Simulation summary

According to DFT-r2SCAN, Ag32O in Pm-3m, No. 221 (spin-unpolarized) has a volume of 17.2 Å3/atom.

At the G0W0 with spin-orbit coupling level, ZrSn2O6 in P-31m, No. 162 shows a computed bandgap of 5.40 eV.

At the DFT-r2SCAN level, the (0001) surface of Dy2PdZn16 in R3m shows a ΔE_ads of undissociated CH4 at the r²SCAN level of -0.18 eV.

According to DFT-HSE06, Lu8Bi7TaO32 in C2, No. 5 has a volume of 12.5 Å3/atom.

At the the study of doping limits (r²SCAN, against HSE06's band edges) level, MgP2 in P41212 shows a Fermi-level limit for hole doping, measured upward from the top of the valence band of 0.04 eV and an n-type Fermi-level pinning position below the conduction band edge of -0.27 eV.

According to DFT-r2SCAN, Yb3B5O12 in Pmna, No. 53 (remark: the magnetic order is undecided) has a net magnetic moment μ of 0.15 μB per atom.

According to DFT-r2SCAN, Mn3Fe in P1, No. 1 has an elastic shear modulus of 57 GPa and a Young's modulus E of 137 GPa.

According to r²SCAN+U, Zn2Co3O8 in P6_3mc, No. 186 has an elastic shear modulus of 69 GPa and a Young's modulus E of 184 GPa.

At the the RPA on formation and cohesion (on r²SCAN's orbitals) level, Ca3Ga2Sn2 in Immm, No. 71 shows a RPA cohesive energy of 3.00 eV/atom.

At the r²SCAN+rVV10 level, a (001)-oriented surface of chalcopyrite ZnSnSb2 shows an E_surf of 0.74 J m⁻².

According to DFT-r2SCAN, TlAg7Cr8Zr8S32 in Fmm2, No. 42 has a net magnetic moment μ of 0.00 μB per atom.

According to DFT-r2SCAN, CaCu4P2 in R-3m has a ΔE_f of -0.48 eV/atom.

At the r²SCANh level, CaLa12Ag3Ge4S28 in P3, No. 143 shows a density of 4.76 g/cm3 and an energy relative to the most stable decomposition products of 46 meV atom⁻¹.

According to DFT-r2SCAN, Hf3GeO8 in I-42m has a density of 9.43 g/cm3, an energy relative to the most stable decomposition products of 12 meV atom⁻¹ and an atomization energy per atom of 7.11 eV/atom.

According to r²SCAN+rVV10, RbCd(NO3)Cl2 in P63/mmc has a DOS effective mass of electrons m_de of 2.00 m_0, a m*_DOS,h of 14.63 m_0, a minimum energy separation to the next conduction band for states near the CBM of 0.00 eV, an electron effective mass in the lightest direction of 1.55 m_0, an effective electron mass m_n* in the direction of largest mass of 4.42 m_0 and a magnitude of the exchange splitting of the conduction band edge of 0.00 eV.

According to DD-RSH-CAM with spin-orbit coupling, Ba4Zr3O10 in I4/mmm has a computed difference between the lowest direct and fundamental band gaps (E_dir − E_g) in DD-RSH-CAM of 0.24 eV.

According to DFT-r2SCAN, YRh2Ge2 in I4/mmm, No. 139 has an elastic shear modulus of 71 GPa and a Young's modulus E of 184 GPa.

At the the study of adsorption in HSE06+D4 (starting from r²SCAN's structures) level, a (0001)-oriented surface of ZnSn(BO3)2 in R-3, No. 148 (remark: at this coverage) shows an adsorption energy E_ads of OH calculated using HSE06 with the D4 dispersion correction of 2.25 eV.

At the DFT-r2SCAN level, Rh5Pt2 in I4/mmm, No. 139 shows an elastic shear modulus of 125 GPa and a Young's modulus E of 328 GPa.

According to DFT-r2SCAN, the (021) surface of MgSiO3 in Pbca has an E_surf of 1.11 J m⁻².

According to r²SCANh, Ca16TiGe15O48 in P-1, No. 2 has a net magnetic moment μ of 0.00 μB per atom.

According to DFT-HSE06, LiGe3SbTe5 in R3m, No. 160 has a computed lowest direct bandgap of 1.14 eV, a bandgap calculated with spin–orbit coupling (SOC) of 0.69 eV, a density of 5.92 g/cm3 and an energy relative to the most stable decomposition products of 39 meV atom⁻¹.

According to r²SCAN+U (on a learned potential's structures, which DFT didn't relax again where its forces were small, with any size correction from that potential's own relaxations), CrVMoO7 in P-1, No. 2 (ion: Li, by: interstitial, directions: 1) has an interstitial Li migration barrier along the lowest-energy path of 1.299 eV.

At the r²SCAN+rVV10 level, Ti5Sn3 in P63/mcm shows a ΔE_f of -0.42 eV/atom.

According to DFT-r2SCAN, V2WCr in Fm-3m, No. 225 has a density of 10.25 g/cm3, an energy relative to the most stable decomposition products of 65 meV atom⁻¹, an atomization energy per atom of 5.18 eV/atom and a DOS at E_F of 0.70 per eV per atom.

According to DFT-r2SCAN, a (150)-oriented surface of Ti3IrO in Cmcm, No. 63 has an E_surf of 2.09 J m⁻².

According to r²SCAN+rVV10, Ge3VS8F48 in P-1, No. 2 (remark: the magnetic order is undecided) has a net magnetic moment μ of 0.02 μB per atom.

At the DFT-HSE06 level, K2GeBr4Cl2 in I4/mmm, No. 139 shows a computed bandgap of 1.83 eV.

In experiments on Y2Ge2O7 (P41212), the volume is 13.02 Å³/atom (diffraction). At the DFT-r2SCAN level, Y2Ge2O7 in C2/m, No. 12 shows a volume of 14.1 Å3/atom.

At the r²SCAN+rVV10 level, ScMn2Ga5 in I4/mmm shows a net magnetic moment μ of 0.00 μB per atom.

At the derived from HSE06, and from the study of doping limits (r²SCAN, against HSE06's band edges) level, Li2CdSiS4 in Pmn2_1, No. 31 shows a width of the Fermi-level window between the doping limits of 1.85 eV.

At the DFT-HSE06 level, KCr3O8 in C2/m, No. 12 shows a computed bandgap of 3.21 eV.